Computed values

When orthorhombic InY<sub>2</sub>N (space group Cmcm) is calculated with r2SCAN, the shear modulus is 65 GPa and the Young's modulus of elasticity is 157 GPa. We ran r²SCAN+rVV10 on the (101) surface of AgCd2AlSe4 (space group I-42m) (remark: may be polar) and found that its surface energy is 0.67 J/m2. We ran r2SCAN on Pd8In2Te (space group P4/mmm) and found that its total magnetic moment per atom is 0.00 Bohr magnetons per atom. We ran r2SCAN on monoclinic In<sub>7</sub>Au<sub>4</sub>La<sub>3</sub> (space group C2/m) and found that its total magnetic moment per atom is 0.00 Bohr magnetons per atom. When Ti4GaN2 (space group Cmcm) (pH: 7) is calculated with a Pourbaix diagram (r²SCAN, with tabulated energies of ions and oxides), the aqueous decomposition free energy ΔG<sub>pbx</sub> at 0 V and pH 7 is 1.78 eV/atom, the dissolved plus gaseous atom fraction on an O- and H-free basis (pH = 7, E = 0 V) is 29 % and the PBR based on oxygen-containing solid products (pH 7, 0 V) is 1.7. We ran RPBE on tetragonal SnPt<sub>7</sub>Si<sub>2</sub> (space group I4/mmm) (remark: −0.63 eV on another face) and found that its E<sub>ad</sub> of H using RPBE is -0.36 eV. When AuCd-type PtNb is calculated with r2SCAN, the shear modulus is 106 GPa and the Young's modulus of elasticity is 276 GPa. We ran r2SCAN on inverse perovskite InTm<sub>3</sub>N and found that its shear modulus is 78 GPa and its Young's modulus of elasticity is 186 GPa. We ran HSE06 on CrP2O7 (space group P21) and found that its calculated band gap E<sub>g</sub> is 2.15 eV. We ran r2SCAN on triclinic W<sub>12</sub>Al<sub>7</sub>PdO<sub>48</sub> (space group P1) and found that its shear modulus is 37 GPa and its Young's modulus of elasticity is 82 GPa. When monoclinic Sc<sub>6</sub>N<sub>5</sub> (space group C2/m) is calculated with r²SCAN+rVV10, the mean atomic volume is 12.5 Å3/atom. We ran HSE06 on NaTaO3 (space group R3c) and found that its calculated band gap E<sub>g</sub> is 4.42 eV. Experiment gives NaTaO3 (perovskite) a band gap of 4.0 eV (approximate value). When the tetragonal Zr<sub>8</sub>C<sub>4</sub>O(001) surface (space group P-4m2) is calculated with r2SCAN, the surface energy is 1.77 J/m2. When the Mg<sub>As</sub> defect in trigonal GeAs<sub>4</sub>Te<sub>7</sub> (space group P-3m1) is calculated with a hydrogen-like model (on r²SCAN+rVV10's band mass) (remark: a hydrogen-like estimate), the acceptor transition level relative to the valence band maximum is 0.00 eV and the depth of the defect's deepest level from the nearer band edge is 0.00 eV. We ran r2SCAN on orthorhombic Sc<sub>5</sub>As<sub>4</sub>S (space group Immm) and found that its E<sub>form</sub> is -1.72 eV/atom. We ran r2SCAN on BaPdTl3 (space group I4mm) and found that its ρ<sub>calc</sub> is 9.80 g/cc, its ΔE vs. competing phases is 8 meV per atom, its cohesion energy is 2.89 eV/atom and its N(E<sub>F</sub>) is 0.55 per eV per atom. When tetragonal Zr<sub>3</sub>Sb (space group I-4) is calculated with r2SCAN, the mean atomic volume is 23.2 Å3/atom. When Bi14Mo5O36 (space group C2) is calculated with r2SCAN, the electronic dielectric permittivity ε<sub>el</sub> (r2SCAN meta-GGA) is 5.34. We ran r²SCANh on rhombohedral In<sub>31</sub>BiO<sub>48</sub> (space group R3) and found that its mean atomic volume is 12.7 Å3/atom. When Al vacancy in AgHg2AlS4 (space group I-42m) is calculated with r²SCAN, against HSE06's band edges, the donor ionization energy is 0.59 eV, the acceptor transition level relative to the valence band maximum is 0.97 eV and the depth of the defect's deepest level from the nearer band edge is 0.75 eV. When rhombohedral YSb<sub>3</sub>Te<sub>6</sub> (space group R3m) is calculated with the study of doping limits (r²SCAN+rVV10, against HSE06's band edges), the n-type doping limit (E<sub>CBM</sub> − E<sub>F</sub>) is 0.48 eV. We ran r²SCAN+rVV10 on the triclinic InI<sub>2</sub>Br(011) surface (space group P1) and found that its surface energy is 0.18 J/m2. When Zn2Co3O8 (space group P63mc) is calculated with r²SCAN+U, the mean atomic volume is 9.8 Å3/atom. When trigonal ZnMgSeS (space group P3m1) is calculated with HSE06, the calculated lowest direct bandgap is 3.09 eV and the calculated band gap with SOC is 2.97 eV.